| Formula | Symmetry | Case | experiment | Method | Remark | Result |
|---|---|---|---|---|---|---|
| InGeTe3 | R-3, no. 148 | -4.5% biaxial strain in the (0001) plane | - | r2SCAN | - | theoretical smallest direct gap 0.354 eV |
| In7GaTe3Se5 | P3m1, no. 156 | - | - | MACE-MPA-0+D3(BJ) (machine-learned potential) | - | E_f -0.4 eV/atom |
| Fe2NiB | Pnma, no. 62 | +4.5% shear strain between [001] and [100] | - | LDA | - | net magnetic moment μ 1.1 μB per atom |
| ScPd3 | Pm-3m | on the lattice of CmPd3 | - | r2SCAN+SOC | - | electronic DOS in a window of about ±0.4 eV centered on the Fermi energy 0.677 states/eV per atom |
| Ti2Rh | I4/mmm, no. 139 | - | - | HSE06 | - | electronic DOS in a window of about ±0.2 eV centered on the Fermi energy 0.303 states/eV per atom; mean Fermi speed 5.623 10⁵ m/s |
| MgCu2Zn6 | C2/m | on the lattice of MgAu2Zn6 | - | PBEsol | - | electronic DOS in a window of about ±0.2 eV centered on the Fermi energy 0.315 states/eV per atom |
| Li3AuZn | C2/c, no. 15 | - | - | HSE06 | - | volume 15 Å³/atom |
| LiCdCl3 | Cmc21 | - | - | vdW-DF-C09 | - | electron effective mass 0.44 mₑ |
| Sn9C7 | P3m1, no. 156 | - | - | rev-vdW-DF2 | - | volume 18 Å³/atom |
| RbInAsH | P63mc, no. 186 | - | - | PBEsol | - | E_f -0.3 eV/atom |
| LiLuNiGe | F-43m, no. 216 | - | - | PET-OMat-S (machine-learned potential) | - | longitudinal acoustic velocity (polycrystalline average) 4.350 km/s; transverse elastic wave velocity in the polycrystal 2.485 km/s; Debye temperature ΘD from the average sound velocity 334.1 K |
| WMoTe4 | Cmm2, no. 35 | - | - | LDA | doubtful: it includes the strain energy of another functional's geometry | E_f -0.2 eV/atom |
| silver aluminum ditelluride | Pna21, no. 33 | - | AgAlTe2 (I-42d): volume 29.31 Å³/atom (diffraction) | HSE06 | - | volume 31 Å³/atom |
| ZrCu2Sn | P63/mmc, no. 194 | -1.2% biaxial strain in the (0001) plane | - | PBEsol | - | electronic DOS in a window of about ±0.2 eV centered on the Fermi energy 0.233 states/eV per atom; elastic strain energy 4.316 meV/atom; ⟨σ∥⟩ (tension positive) -3.432 GPa |
| CoNi12Li3 | P4/mmm, no. 123 | - | - | PBEsol+DMFT | - | theoretical VBM–CBM gap 0.0 eV |
| HgN6 | P21/c, no. 14 | +1.5% biaxial strain in the (100) plane | - | rev-vdW-DF2 | - | longest N–X distance (X = first-shell neighbor) 1.232 angstrom; relative change in the (100) interplanar spacing -1.702 % |
| C6H16Al2Cl4N2 | P-1, no. 2 | -0.5% uniaxial strain along [010] | - | HSE06+BSE | - | EB of the lowest-lying direct exciton 1.705 eV; E_opt (first bright exciton) 5.823 eV; BSE refractive index at 589 nm 1.695 |
| NaScW2O8 | P-3m1, no. 164 | - | - | DD-r2SCANH | - | lowest photon energy hν with α ≥ 10 μm⁻¹ 7.579 eV; reflectance (589 nm) 7.635 %; real refractive index (589 nm) 1.764; extinction coefficient at 589 nm 0.000; real refractive index (193 nm) 2.078; extinction coefficient at 193 nm 0.000 |
| KLuO2 | P63/mmc, no. 194 | at 5 GPa | - | r2SCAN | - | volume 15 Å³/atom |
| TaCo3 | P63/mmc, no. 194 | - | - | EAM (force field) | - | single-crystal elastic constant C44 71.20 GPa; Poisson's ratio νH in the Hill approximation 0.346; longitudinal acoustic velocity (polycrystalline average) 5.248 km/s; transverse elastic wave velocity in the polycrystal 2.544 km/s; Debye temperature ΘD from the average sound velocity 369.4 K |
| AlTiPt6 | P4/mmm, no. 123 | - | - | r2SCAN | - | electronic DOS in a window of about ±0.2 eV centered on the Fermi energy 0.490 states/eV per atom |
| Mo2Re2SSe7 | Cm, no. 8 | +0.8% uniaxial strain along [001] | - | r2SCAN+D3(BJ) | - | volume 20 Å³/atom |
| NiPd7Al8 | Cm | - | - | r2SCAN | - | electronic DOS in a window of about ±0.4 eV centered on the Fermi energy 0.405 states/eV per atom |
| K3BrI2 | Imm2 | - | - | PBEsol | - | mass per unit volume 2.214 g cm⁻³; average nearest-neighbor distance 3.247 angstrom; unit-cell parameter a 5.418 angstrom; unit cell dimension b 16.39 angstrom; unit-cell parameter c 7.620 angstrom; average K-site bond length (4 nearest neighbors) 3.324 angstrom |